Computed values

crystal, space group, case, theory, mean atomic volume [A^3/atom], observed
orthorhombic SrMo2O5, Pmma, -, r²SCAN, 11.8, -
orthorhombic IrP2O5, Cmcm, -, r2SCAN+rVV10, 12.5, -
CaTi2VN4, P2/c, -, r²SCAN, 10.3, -
AcFeNi2, R-3m, -, GGA-PBEsol, 18.1, -
trigonal In2Ge3Sb2, P3, -, r2SCAN+rVV10, 29.8, -
orthorhombic CoPd9Tl2As2, Cmm2, -, GGA-PBEsol, 15.8, -
triclinic VSb2Se7, P-1, -, r2SCAN+rVV10, 26.6, -
trigonal Fe6Co2Al, P-3m1, -, r²SCAN, 11.6, -
hexagonal strontium monoxide (SrO), P6_3/mmc, -, r²SCAN, 20.3, SrO (Fm-3m): volume 17.18 Å³/atom (diffraction)
hexagonal ScMnAl2Si2, P6_3/mmc, -, r²SCAN, 14.6, -
BaAl2ZrO6, C2/c, -, r²SCAN, 14.1, -
monoclinic LaAl3Te6, C2/m, -, r2SCAN+rVV10, 35.2, -
trigonal CsRe2N5, P321, -, HSEsol, 19.1, -
triclinic In2SiO3, P1, -, r²SCAN, 16.2, -
monoclinic TiRuS3, Pc, -, r2SCAN+rVV10, 16.7, -
triclinic InAlSn3N4, P1, -, r2SCAN+rVV10, 15.7, -
Ba4HfIr2O12, R-3m, -, r²SCAN, 14.1, -
CoNiGe, P63/mmc, -, r²SCAN, 11.5, -
monoclinic YBiO4, P2/c, no spin, r2SCAN+U+rVV10, 13.0, -
trigonal In2CrO3, P-3, -, r2SCAN+U, 14.2, -
olivine manganese(II) orthogermanate, -, -, HSE06, 12.2, -
tetragonal CdTh5Se4, I4/m, -, r2SCAN+rVV10, 27.1, -
tetragonal LiNiPd2, P4/mmm, -, r²SCAN, 13.1, -
monoclinic Ba9B60O20, P2_1, -, r²SCAN, 10.0, -
TaNbSb2, C2/m, -, r2SCAN+rVV10, 21.4, -
Mn3CoP3, C2/m, -, r2SCAN+rVV10, 13.0, -
triclinic Cu2PF, P-1, -, r2SCAN+rVV10, 13.2, -
tetragonal MgPdCu, P4mm, -, r²SCAN, 14.3, -
rhombohedral Pt2SiS4, R-3m, -, r2SCAN+rVV10, 21.1, -
orthorhombic iron(II) metasilicate (FeSiO3), Pbca, -, r2SCAN+U+rVV10, 10.9, volume 10.94 Å³/atom (diffraction)
monoclinic Li3BaHoO4, C2/m, -, r²SCAN, 12.2, -
tetragonal Mn2BeSi3, P4/mmm, -, r²SCAN, 10.6, -